Computed values

Within GFN1-xTB (tight binding), indium mononitride ((10-10)-plane biaxial strain: +1%) is found to have a lowest q = 0 optical phonon frequency ν_opt (minus sign if imaginary) of 68.48 cm⁻¹. Si6GeC5 [#157] ((0001)-plane biaxial strain: +2%) was studied in PET-OMat-S (machine-learned potential), where its strain energy E_s equals 13.20 meV per atom and its mean in-plane stress (negative in compression) equals 8.525 GPa. NbZrV2Si4 [Pmm2] was studied in PBE, where its density of states within about 0.2 eV of the Fermi energy equals 0.695 states/eV per atom. PbAgPt [#74] ([010], [100] shear strain component = +1.5%) was studied in PET-OMat-S (machine-learned potential), where its strain energy E_s equals 0.223 meV per atom and its shear stress σ_s equals 0.236 GPa. Within PBE, Ge5SiN8 [#82] (remark: doubtful: it includes the strain energy of another functional's geometry) is found to have a heat of formation of -0.08 eV/atom. Mo2WNbGe8 [#47] (+1% [100] uniaxial strain) was studied in MACE-MPA-0 (machine-learned potential), where its volume equals 15.9 Å³/atom. Within PBEsol, FeLa2NaO6 [#148] ((11-20) biaxial strain, ε_∥ = +2%, ε_⊥ = 0) is found to have a mean nearest-neighbour distance of 1.999 Å, a minimum distance from Na to its nearest neighbors of 2.242 Å and a longest Na bond length in the first coordination shell of 2.272 Å. Within r²SCAN, Y2AlN3 [C2/m] is found to have a cell parameter a of 10.47 Å, a b-axis length of 4.735 Å, a c lattice constant of 6.621 Å, a crystal density of 5.251 g/cm^3, a mean nearest-neighbour distance of 2.174 Å and a conventional unit-cell parameter β of 108.0 deg. Within PBE, CrNbN2 [R-3m] (at 10 GPa) is found to have a magnetic moment per atom of 0.44 Bohr magnetons per atom. NaH2Sb3O9 [#2] was studied in r²SCAN (remark: doubtful), where its c lattice constant equals 8.239 Å and its average first-shell bond length around the Sb site equals 1.948 Å. AlCu7 [#10] was studied in PBEsol (remark: doubtful: it includes the strain energy of another functional's geometry), where its heat of formation equals -0.06 eV/atom. Within WC, SnAl3 [#223] is found to have a heat of formation of 0.20 eV/atom. alpha-bismuth orthoniobate was studied in PBE (remark: doubtful: it includes the strain energy of another functional's geometry), where its relative energy E_rel (reference: P-4m2 structure) equals -266.6 meV per atom. Within SevenNet-l3i5 (machine-learned potential), Ni2CoSi6 [#164] ([1-100], [0001] shear strain component = +6.75%) is found to have a strain energy E_s of 4.945 meV per atom and a shear stress σ_s of 1.874 GPa. HfZrSi2O8 [I-4m2] (at 5 GPa) was studied in PBEsol, where its volume equals 10.5 Å³/atom. Within SevenNet-0 (machine-learned potential), diamond cubic Si [Fd-3m] is found to have a volume of 20.4 Å³/atom. When it is measured, the volume is 20.02 Å³/atom (diffraction). Hg6SSe2Te3 [#156] was studied in PBEsol, where its C44 equals 12.08 GPa, its Poisson's ratio (Voigt–Reuss–Hill average) equals 0.363, its aggregate compressional wave velocity V_P equals 2.865 km/s, its speed of sound (shear waves, polycrystal) equals 1.327 km/s and its Debye temperature from elastic wave velocities equals 141.4 K. Within PBEsol, WHfCu2O6 [#148] is found to have a crystal density of 8.757 g/cm^3, a mean nearest-neighbour distance of 1.960 Å and a cell parameter a of 5.198 Å. CuTaRuCo5 [Pmm2] was studied in PBEsol, where its magnetic moment per atom equals 0.84 Bohr magnetons per atom. Within PBE, NiRhRu [#156] is found to have a volume of 13.1 Å³/atom. RhCuAl4 [I422] (+2% uniaxial strain along [001], other dimensions held) was studied in PBE, where its calculated VBM–CBM gap equals 0.00 eV. MnSe [P4/nmm] (on the lattice of FeSe) was studied in rev-vdW-DF2, where its mean nearest-neighbour distance equals 2.374 Å and its mean distance between the manganese site and the 8 closest atoms equals 2.475 Å. Within PBE, FeNi [R-3m] is found to have a density of states within about 0.2 eV of the Fermi energy of 0.901 states/eV per atom, a mean Fermi velocity ⟨v_F⟩ of 3.508 10⁵ m/s, a spin polarisation in the vicinity of the Fermi level of -45.38 % and a largest atomic spin magnetic moment of 2.423 Bohr magnetons. Experiment gives Fe0.5Ni0.5 (alloy, Fm-3m) an ordered moment of 2.54 μB (single crystal, for Fe, 300 K, disordered, neutron scattering). RuTa [#123] (+3.6% [100] uniaxial strain) was studied in PBEsol, where its volume equals 15.6 Å³/atom. When unstrained RuTa (P4/mmm) is measured, the volume is 15.37 Å³/atom (diffraction).